Computed values

Calculations on NaTl-type lithium aluminide (+1.5% uniaxial deformation along [111]) with PET-OMat-S (machine-learned potential) yield a volume of 16.1 Å3/atom.
Calculations on AlB2-type yttrium diboride in P6/mmm, #191 with DFT (LDA) yield a volume of 11.5 Å3/atom. Experiment gives it a volume of 12.12 Å³/atom (diffraction).